Simulation summary

At the DFT (PBE) level, orthorhombic MgCdF4 (space group Cmmm) (-1.5% equibiaxial strain in (010)) shows an average volume per atom of 13.3 Å³ per atom. At the MACE-MPA-0 (machine-learned potential) level, tetragonal SnGeSi6 (space group P-42m) (6 GPa) shows an average volume per atom of 21.1 Å³ per atom. At the PBE+D3(BJ) level, trigonal Cd4Hg2SSe5 (space group P3m1) (+0.8% equibiaxial strain in (11-20)) shows an average volume per atom of 28.5 Å³ per atom. At the SevenNet-0 (machine-learned potential) level, orthorhombic BaCaTi2O6 (space group Pmm2) shows an average volume per atom of 12.8 Å³ per atom. According to PET-OMat-S (machine-learned potential), stannite Cu2CdSnSe4 (space group I-42m) (1 GPa) has an average volume per atom of 24.9 Å³ per atom. Measurements on Cu2CdSnSe4 (I-42m) at ambient pressure find a volume of 24.26 Å³/atom (diffraction). According to vdW-DF-cx, tetragonal TiFe2Co2Ni7 (space group P-4m2) has an average volume per atom of 10.9 Å³ per atom. According to DFT (PBEsol), trigonal NiAl2 (space group P-3m1) (uniaxial strain ε = -0.8% along [0001]) has an average volume per atom of 13.4 Å³ per atom. According to WC, monoclinic SnSi2O6 (space group C2) (9 GPa) (remark: doubtful: it relaxed to a cell whose proportions differ from the given one's by over 8%) has an average volume per atom of 11.0 Å³ per atom.